Simulation summary

[PBE+D3(BJ)] Janus SSeSn: volume = 23.9 Å³ per atom
[MACE-MPA-0 (machine-learned potential)] orthorhombic GeNa2S3 in Cmc21: volume = 25.7 Å³ per atom
[PET-MAD-S 1.6+D3(BJ) (machine-learned potential)] monoclinic As2Ga2In2PSb in C2: volume = 25.8 Å³ per atom
[PBE] CsNaCl2 in R-3m: volume = 32.4 Å³ per atom
[PET-OMat-S (machine-learned potential)] tetragonal Bi3Ga2In in I-4m2: volume = 36.0 Å³ per atom
[PET-OMAD-S+D3(BJ) (machine-learned potential)] trigonal ordered GaSe0.5S0.5 in P3m1: volume = 21.5 Å³ per atom
[SevenNet-l3i5+D3(BJ) (machine-learned potential)] rhombohedral Bi2Se3 in R-3m: volume = 28.3 Å³ per atom [expt.: volume = 28.38 Å³/atom (diffraction)]
[PBE] tetragonal Pb2S2SeSn in I4mm: volume = 28.1 Å³ per atom
[MEAM (force field)] rhombohedral CaMg in R-3m: volume = 31.9 Å³ per atom
[PET-MAD-S 1.6 (machine-learned potential)] GaAlN2 in P3m1: volume = 10.9 Å³ per atom
[PBEsol] SrEuTi2O6 in Fm-3m: volume = 11.7 Å³ per atom
[MACE-MPA-0 (machine-learned potential)] rhombohedral Al4As3GaSb2 in R3m: volume = 25.8 Å³ per atom
[PBE+U] cubic BaTiO3 in Pm-3m: volume = 13.2 Å³ per atom [expt.: volume = 13.61 Å³/atom (diffraction)]
[PET-OMat-S+D3(BJ) (machine-learned potential)] monoclinic ClCsI2Sr in Pm: volume = 46.0 Å³ per atom
[LDA] cubic C3GeSi4 in P-43m: volume = 12.3 Å³ per atom
[PBE] orthorhombic CaZrO3 in Pnma: volume = 13.1 Å³ per atom [expt.: volume = 12.87 Å³/atom (diffraction)]